Ta3NbS6 (P6322) | r2SCAN+rVV10 | average volume per atom 18 Å³/atom
MgNiIn4Al4F30 (P-1) | r2SCAN+rVV10 | average volume per atom 12 Å³/atom
Ce3Pd2O8 (I4/mmm) | DFT-r2SCAN | average volume per atom 13 Å³/atom
LaBi7Sc8O24 (R3) | DFT-r2SCAN | average volume per atom 14 Å³/atom
Li2ZnSi2Te2Se4 (Fdd2) | r2SCANh | average volume per atom 26 Å³/atom
MgTi2B6 (P6/mmm) | DFT-r2SCAN | average volume per atom 9 Å³/atom
As2Te2Se (R-3m) | optB86b-vdW | average volume per atom 27 Å³/atom
Co3Ni (P4/nmm) | DFT-r2SCAN | average volume per atom 11 Å³/atom
cubic antiperovskite Ca3AuN | DFT-PBEsol | average volume per atom 22 Å³/atom; vs expt.: volume 22.42 Å³/atom (diffraction)
Ca8GaGe3 (Pm-3m) | DFT-PBEsol | average volume per atom 30 Å³/atom
Li2Sr3Al2ON4 (P21/c) | DFT-r2SCAN | average volume per atom 14 Å³/atom
SnTe (P41212) | rev-vdW-DF2 | average volume per atom 32 Å³/atom; vs expt.: SnTe (Fm-3m): volume 31.45 Å³/atom (diffraction)
Zr3Ti2ZnSb3 (P63/mcm) | r2SCAN+rVV10 | average volume per atom 20 Å³/atom
K2ZnCoO4 (Pc) | DFT-r2SCAN | average volume per atom 16 Å³/atom
Sc2GaAlO6 (P31m) | HSE06+D3 | average volume per atom 10 Å³/atom
Ta4O9 (C2/c) | DFT-HSE06 | average volume per atom 12 Å³/atom
La2WMoSb2O12 (P21) | DFT-r2SCAN | average volume per atom 15 Å³/atom
InAlTiGeO6 (C2) | DFT-r2SCAN | average volume per atom 20 Å³/atom
La2W2O9 (Pbcn) | DFT-r2SCAN | average volume per atom 14 Å³/atom; vs expt.: La2W2O9 (P-1): volume 13.37 Å³/atom (293 K, diffraction)
NdSbTe (P4/nmm) | r2SCAN+rVV10 | average volume per atom 30 Å³/atom
ScZr4Ir2Cu3Sn5 (C2) | DFT-r2SCAN | average volume per atom 21 Å³/atom
Cu16Mg8GeSi8Se23S8 (Cm) | r2SCANh | average volume per atom 21 Å³/atom
SnSiS4 (I-4) | DFT-r2SCAN | average volume per atom 26 Å³/atom
Li2In5As3Te4 (I-4m2) | r2SCAN+rVV10 | average volume per atom 30 Å³/atom
double perovskite Lu2CoMnO6 | DFT-HSE06 | average volume per atom 11 Å³/atom
Ca2ErTaO6 (P21/c) | DFT-r2SCAN | average volume per atom 13 Å³/atom
Ga2SbP (I-42d) | DFT-r2SCAN | average volume per atom 24 Å³/atom
Sc4Os2N (Fd-3m) | DFT-r2SCAN | average volume per atom 16 Å³/atom
Sc2Ti3C2N3 (I4/mmm) | DFT-r2SCAN | average volume per atom 10 Å³/atom
Mn11CrSe12 (C2/m) | DFT-HSE06 | average volume per atom 20 Å³/atom
Mg8SbTe6I (Pmn21) | r2SCAN+rVV10 | average volume per atom 34 Å³/atom
Ta8Si3B12 (P-62m) | DFT-r2SCAN | average volume per atom 11 Å³/atom